Calculated properties

Compound  Space group  Functional  Result  experimental value
Ta2WMn  P4/mmm, tetragonal  DFT-PBEsol  bulk modulus 258 GPa  -
In3GaAs4  Pmm2, orthorhombic  DFT-HSE06  computed widest gap in the density of states around EF 0.480 eV; computed HOMO-LUMO gap 0.480 eV  In0.75Ga0.25As (alloy, F-43m): band gap 0.57 eV (12 K, band-to-band photoluminescence peak)